Calculated properties

FeZnB8 (C2/m); revPBE; calculated bandgap: 0.00 eV
reidite (ZrSiO4), +0.5% biaxial strain in the (001) plane; SevenNet-0+D3(BJ) (machine-learned potential); E_strained − E_unstrained: 0.660 meV per atom; average in-plane normal stress (+ tensile, − compressive): 2.112 GPa
SnO2 (P-3m1); PBE+D3(BJ); calculated bandgap: 1.78 eV [expt.: SnO2 (P42/mnm): band gap = 3.5 eV (approximate)]
ScTaO4 (P-4m2); LAK; volume per atom: 10.8 Å³ per atom
rock-salt SrSe (Fm-3m); PW91; volume per atom: 31.2 Å³ per atom [expt.: volume = 30.23 Å³/atom (diffraction)]
CaPd2 (Fd-3m), on the lattice of CaAl2; PBE; DOS within ~0.2 eV of E_F: 0.600 states/eV per atom
MnCo2B (Pnma); PBEsol; calculated bandgap: 0.00 eV
Al2NP (P3m1), -1% biaxial strain in the (0001) plane; AM05 (remark: without LO-TO splitting); highest-frequency Γ mode without LO–TO splitting: 642 cm⁻¹
HgCdSeTe (Pmm2), -1.5% biaxial strain in the (010) plane; PBEsol; E_strained − E_unstrained: 3.114 meV per atom; average in-plane normal stress (+ tensile, − compressive): -1.020 GPa
InBNP (P3m1); LDA; DOS within ~0.2 eV of E_F: 0.349 states/eV per atom
ScLuAl2O6 (P21/c), at 12 GPa; r2SCAN; calculated bandgap: 3.49 eV
L10 FePd; MEAM (force field); volume per atom: 13.6 Å³ per atom
Ge3Sn (C2/m); r2SCAN (remark: doubtful: it includes the strain energy of another functional's geometry); E_form: 0.08 eV per atom
TiW3 (C2/m); r2SCAN; d_min(W–first shell): 2.696 Å; longest W–X distance (X = first-shell neighbor): 3.192 Å
ScInN2 (P4/mmm), -0.5% uniaxial strain along [100]; PET-MAD-S 1.6 (machine-learned potential); lowest ω_opt(Γ) (< 0 if imaginary): 169.4 cm⁻¹
Nb2W3C2N3 (Pm), +1% biaxial strain in the (010) plane; PET-OMat-S (machine-learned potential); volume per atom: 10.9 Å³ per atom
Y2TaNbO8 (C2), +2.4% uniaxial strain along [100]; PBEsol; longest Nb–X distance (X = first-shell neighbor): 1.920 Å; mean lateral strain ε_lat: -0.809 %
delafossite CuAlO2 (R-3m); r2SCAN+D3(BJ); calculated bandgap: 2.11 eV
thortveitite-type In2Ge2O7 (C2/m), -0.8% uniaxial strain along [100]; HSE06@PBE; calculated lowest direct band-gap energy E_dir: 3.502 eV [expt.: unstrained In2Ge2O7 (C2/m): band gap = 4.43 eV]
Sr2HfRuO6 (C2/m); vdW-DF-C09; volume per atom: 12.8 Å³ per atom
Tl2SnF6 (P-3m1); PBEsol; volume per atom: 16.7 Å³ per atom
CaFeOS (Cmc21), at 4 GPa; revTPSS; volume per atom: 16.1 Å³ per atom [expt.: CaFeOS (P63mc) at ambient pressure: volume = 17.29 Å³/atom (293 K, diffraction)]
zinc-blende ZnS (F-43m), -0.5% biaxial strain in the (111) plane; Stillinger-Weber (force field); E_strained − E_unstrained: 0.325 meV per atom; average in-plane normal stress (+ tensile, − compressive): -0.545 GPa
ScTiN2 (Pmmn), +2% uniaxial strain along [010]; r2SCAN; DOS within ~0.2 eV of E_F: 0.305 states/eV per atom